Calculated properties

Formula	Space group	Theory	Remark	Computed band gap [eV]	experimental value
Mg3S8	#148	r²SCAN+rVV10	-	0.00	-
Cu12Ge5Se24TeZn6	#5	HSE06	-	0.78	-
F10Rb12SiTe3	#229	HSE06	-	3.21	-
LaO4Ta	#33	DD-r²SCANH with spin-orbit coupling	-	5.60	-
TlPbHgIn5(OH)16F8	P-1	HSE06+D3	-	2.74	-
Cs2CuGaLi2Se4	#21	DD-RSH-CAM with spin-orbit coupling	-	3.61	-
Cl3Tl	#167	HSE06	-	1.98	-
ClSeTa	#12	vdW-DF-cx	-	0.00	-
spinel MnO4Rh2	-	r²SCAN+U	-	1.31	-
NiO3Sr	#62	HSE06	-	3.26	-
CdCu2Mg3Rh2Sb4	#115	HSE06	-	0.00	-
Al3H4C2(PO4)3	P-1	HSE06	-	5.90	-
O20Sn7Zr3	#10	HSE06	-	3.31	-
GeO4PdRb2	#86	DD-RSH-CAM with spin-orbit coupling	-	4.32	-
TeO2	P212121	HSE06	-	4.26	TeO2 (α, P41212): optical gap = 3.75 eV
MgO6Sb2	#162	r2SCAN	-	3.10	MgO6Sb2 (P42/mnm): optical gap = 4.05 eV (the middle of three measurements from 3.86 to 4.3 eV, at an unstated temperature)
B3 CaTe	-	HSE06	-	3.87	CaTe (Fm-3m): optical gap = 4.1 eV
TiNi4Ga3	R-3m	r2SCAN	-	0.00	-
P3RbSi2	#15	HSE06	-	1.67	-
BaSi2Te5	#227	HSE06	-	1.64	-
InS2Sm	#166	HSE06	4f levels left out	1.79	-
Ac2AlFeO6	#225	HSE06	-	3.59	-
CaMg4N4Sr	#11	HSE06	-	3.07	-
AlCu11GdNb3O16	#1	HSE06	-	2.11	-